According to MACE-MPA-0 (machine-learned potential), Ru4Co3Au2 in Fmm2 (remark: not the ground state) has a G_Hill of 95.46 GPa, a modulus of elasticity (Hill average) of 246.5 GPa, a highest Γ-point phonon frequency of the simulation cell of 215.9 cm^-1, a Ru4Au5–Ru4Co5 mixing energy (I4/mmm endmembers as reference) of 40.06 meV per atom, a VRH Poisson's ratio of 0.291 and a longitudinal sound velocity v_l (polycrystalline) of 5.009 km s⁻¹.
According to r2SCAN+SOC, the Ge_Mo defect in molybdenum monophosphide in P3m1 (sublattice concentration 1/18) has an average DOS within approximately ±0.4 eV of the Fermi level of 0.412 states/eV per atom.
According to r2SCAN-L, the neutral V_Cu defect in Cu2MgPtSc4 in R-3m (periodic cell with 32 atoms) has an average DOS within approximately ±0.4 eV of the Fermi level of 0.826 states/eV per atom.
According to mTASK, the (110) surface of Ti5Mo in P-1 (10.5 Å film) has an average DOS within approximately ±0.2 eV of the Fermi level of 1.169 states/eV per atom.
At the PBEsol level, a (010)-oriented GaO5SrTa surface in C2/c (slab thickness = 9.2 Å) shows an ionization energy of 5.73 eV.
At the r2SCAN+SOC level, the Re_Ge defect in Ge2Hf3 in P4/mbm (sublattice concentration 1/12) shows an average DOS within approximately ±0.4 eV of the Fermi level of 0.601 states/eV per atom.
At the HSE06 level, the Si_I defect in caesium iodate in R3m (biaxial ε_∥ = -1.6% on (0001), 25% Si) shows a theoretical largest gap near E_F of 4.279 eV, a theoretical energy gap between occupied and unoccupied states of 0.099 eV, a total spin magnetic moment of the cell of 0.999 Bohr magnetons and a maximum site-projected spin moment of 0.257 Bohr magnetons. Measurements on undoped CsIO3 (R3m) find a band gap of 4.2 eV (powder).
According to PBEsol, Cl7KMo2O2 in C2/c has a maximum site-projected spin moment of 0.428 Bohr magnetons.
According to r2SCAN, a (010)-oriented B2CoMn surface in Pmc21 (slab thickness = 11.9 Å) has an E_surf of 2.14 J/m^2.
At the PBEsol level, the C_O defect in OPdTi2Zr in I4/mcm (sublattice concentration 1/6) shows an average DOS within approximately ±0.4 eV of the Fermi level of 0.810 states/eV per atom.
According to PBEsol, the Fe_Nb defect in niobium(II) sulfide in P-6m2 (25% Fe doping) has an average DOS within approximately ±0.4 eV of the Fermi level of 0.646 states/eV per atom, a spin polarization near the Fermi level of 0.31 %, a total spin magnetic moment of the cell of 0.619 Bohr magnetons and a maximum site-projected spin moment of 0.614 Bohr magnetons.
At the r2SCAN+rVV10 level, the (010) surface of PdNiTe in Pnma (7.5 Å film) shows an E_surf of 1.14 J/m^2.